First-principles data

crystal & space group & case & theory & remark & result & experimental value \\
\hline
IrSi$_{2}$Y$_{2}$ & C2/m & (010) facet, 4.2 Å thick film & PET-OMAD-S (machine-learned potential) & - & surface energy per unit area 1.67 J/m2 & - \\
MgCd2Zn3Se6 & P3m1 & neutral Se vacancy (site 2 of 6), 36-atom cell & r2SCAN & - & mean radial shift ⟨Δr⟩ of the defect's first neighbours (negative if inward) -0.346 Å; displacement d$_{max}$ of the most displaced host atom 0.598 Å & - \\
CoIr$_{3}$Ru & C2/m & - & PBEsol & - & min. internuclear distance 2.531 Å & - \\
PdRh$_{2}$ & I4/mmm & (100) facet, 6.7 Å thick film & HSE06 & - & WF 4.70 eV & - \\
Ga$_{2}$LaSc$_{2}$ & I4/mmm & - & r2SCAN & - & unit-cell edge length a 4.439 Å; unit cell dimension c 12.29 Å; ρ 5.052 g/cm3; average distance from each atom to its closest neighbor 2.830 Å; min. internuclear distance 2.520 Å & - \\
perovskite O$_{3}$TiY & - & Pt incorporated on the Ti sublattice (PtTi), sublattice concentration 1/8 & HSE06 & - & theoretical widest band gap in the vicinity of the Fermi level 0.632 eV & undoped O3TiY (Pnma): band gap 0.6 eV (single crystal, 4 K, absorption onset) \\
Ge$_{2}$LaPt & Cmcm & (001) facet, 6.6 Å thick film & PBEsol & - & surface energy per unit area 1.18 J/m2 & - \\
AgF$_{4}$Sb & P4/mmm & - & HSE06 & - & volume per atom 14.8 Å³/atom & - \\
CoNi4Cu5 & C2/m & (100) surface, 12.4 Å film & PBEsol & - & net spin moment 0.34 Bohr magnetons per atom & - \\
Al$_{3}$Mg$_{3}$Zn & P6$_{3}$/m & Hg incorporated on the Al sublattice (HgAl), sublattice concentration 1/12 & HSE06 & doubtful: it includes the strain energy of another functional's geometry & substitution energy E$_{sub}$ -0.20 eV & - \\
Al$_{2}$Ga$_{3}$InN$_{4}$P$_{2}$ & C2 & - & PBEsol & doubtful: it relaxed to a cell whose proportions differ from the given one's by over 8% & alloy formation enthalpy from the Imm2 parent compounds Ga$_{2}$AlN$_{2}$P and In$_{2}$AlN$_{2}$P 8.836 meV atom⁻¹ & - \\
rock salt HfN & - & Mg incorporated on the Hf sublattice (MgHf), sublattice concentration 1/27 & M06-SX & - & density of electronic states g(E) within roughly 0.4 eV on either side of the Fermi level 0.192 states/eV per atom & - \\